Computed values

At the Vashishta (force field) level, ZB InP ((001)-plane biaxial strain: -1%) shows a volume of 25.0 Å³ per atom. As measured, unstrained InP (F-43m) has a volume of 25.27 Å³/atom (diffraction).
At the EAM (force field) level, L12 Pt3Pd shows a volume of 14.9 Å³ per atom.
According to PBEsol, Sr4Te3S in Pm-3m has a ΔE_f of -1.78 eV atom⁻¹.
According to PBEsol, Ni3Nb in I4/mmm (with the lattice vectors of NbGa3) has a mean nearest-neighbor separation of 2.667 angstrom and an average distance from the Ni site to its 12 nearest neighbors of 2.805 angstrom.
At the PBEsol level, cubic perovskite CsCdF3 in Pm-3m (+1% biaxial strain in the (001) plane) shows a lowest zone-centre optic mode frequency (negative when imaginary) of 73.48 cm⁻¹.
According to PET-OMAD-S (machine-learned potential), hexagonal close-packed Zr has a lowest zone-centre optic mode frequency (negative when imaginary) of 66.16 cm⁻¹.
At the r2SCAN level, Al4P3N in R3m shows a crystal density of 2.508 g/cm3, a mean nearest-neighbor separation of 2.185 angstrom, a lattice constant a of 3.682 angstrom, a unit cell dimension c of 36.35 angstrom and an average distance from the N site to its 4 nearest neighbors of 2.109 angstrom.
At the PBEsol level, TiKS2 in P-3m1 shows a lowest zone-centre optic mode frequency (negative when imaginary) of 112.0 cm⁻¹.
At the PBEsol level, Ca2N in R-3m shows a resistivity–mean free path product in the basal plane of 21.91 10⁻¹⁶ Ω m² and a ρ × λ parallel to the c axis of 249.2 10⁻¹⁶ Ω m².
According to LDA, Mg8Si3Ge in Pm-3m has a K_0 of 59 GPa.
According to LAK, SnSiO4 in I-4 has an electron effective mass m* of 0.54 m0.
According to PBEsol, TiWN in Pmn21 has a lowest zone-centre optic mode frequency (negative when imaginary) of 134.5 cm⁻¹, an electron-phonon coupling strength λ of 0.436 and an electronic mean free path at room temperature of 5.264 nm.
According to LDA, WSiC2 in P-4m2 has a calculated band gap of 0.00 eV.
According to r2SCAN, NbVN2 in P-6m2 has a ΔE_f of -1.27 eV atom⁻¹.
At the r2SCAN level, α-Hf (shear strain of +4.5% between the [0001] and [11-20] directions) (remark: without LO-TO splitting) shows a top zone-centre optical mode of 102 cm⁻¹.
At the PET-MAD-S 1.6 (machine-learned potential) level, IrO2 in P42/mnm shows a volume of 10.6 Å³ per atom. Experiment gives IrO2 (P42/mnm) a volume of 10.68 Å³/atom (diffraction).
At the PBEsol level, Au2Y in I4/mmm shows a K_0 of 115 GPa.
At the MACE-MPA-0+D3(BJ) (machine-learned potential) level, MgGeO3 in R-3c shows a K_0 of 114 GPa. As measured, MgGeO3 (ilmenite, R-3) has a bulk modulus of 195 GPa (powder, isothermal, diamond anvil cell XRD).
According to optB88-vdW, vacancy-ordered double perovskite SnCs2I6 has a K_0 of 14 GPa.
According to optB88-vdW, Al2CaSi2 in P-3m1 has a ΔE_f of -0.38 eV atom⁻¹.
According to HSE06@PBE, Zn2STe in P3m1 ((0001) plane strained biaxially by -3%, remaining dimensions unchanged) has a calculated minimum vertical band gap of 1.080 eV.
According to r2SCAN, Ag in Fm-3m ((001)-plane biaxial strain: -1.5%) (remark: doubtful: the k-mesh, or the interpolation on it, may be too coarse) has a volume of 17.2 Å³ per atom. In the lab, unstrained Ag (Fm-3m) shows a volume of 17.05 Å³/atom (293 K, diffraction).
At the PBE level, rock salt HfN in Fm-3m ((001)-plane biaxial strain: +3%) (remark: without LO-TO splitting) shows a top zone-centre optical mode of 510 cm⁻¹.
According to GFN1-xTB (tight binding), GeC in R-3m (uniaxial strain ∥ [1-100]: +1%) has a volume of 13.0 Å³ per atom.